crystal	space group	case	functional	remark	result	observed
AlN	P-6m2	initialized in the P-6m2 phase	rVV10	-	atomic volume 12.8 Å3/atom	AlN (P63mc): volume = 10.43 Å³/atom (diffraction)
La<sub>2</sub>LuAl<sub>3</sub>O<sub>9</sub>	Cmmm	pressure: 1.5 GPa	DFT-PBE	-	reciprocal of the direction-averaged inverse hole effective mass 0.868 m_0	-
PdHfO3	R-3	+3% uniaxial strain along [0001]	DFT (r2SCAN)	-	atomic volume 12.7 Å3/atom	-
Y<sub>2</sub>Pd<sub>8</sub>GaAl	Cmmm	-	PET-OMat-S (machine-learned potential)	-	G<sub>VRH</sub> 44.82 GPa; Hill-averaged Young's modulus 120.3 GPa	-
CsPbI<sub>2</sub>Br	P4/mmm	-	DFT-PBEsol	without LO-TO splitting	highest phonon wavenumber at q = 0 (without LO–TO splitting) 100 cm^-1	-
NaBiO<sub>2</sub>	C2/c	-	DFT (r2SCAN)	-	frequency of the lowest Γ-point optical mode (negative values denote imaginary frequencies) 75.77 cm^-1	-
AuCuSn<sub>2</sub>	Imm2	(010) biaxial strain, ε = -1%	SevenNet-0 (machine-learned potential)	-	energy difference ΔE with respect to the unstrained lattice 1.175 meV per atom; mean in-plane stress σ<sub>∥</sub> (positive = tensile) -0.867 GPa	-
ordered Hf<sub>0.75</sub>Ti<sub>0.25</sub>S<sub>2</sub>	-	atomically thin sheet, in-plane strain: -2%, biaxial	DFT (r2SCAN)	-	energy difference ΔE with respect to the unstrained lattice 10.08 meV per atom; mean in-plane 2D stress (positive = tensile) -2.255 N/m	-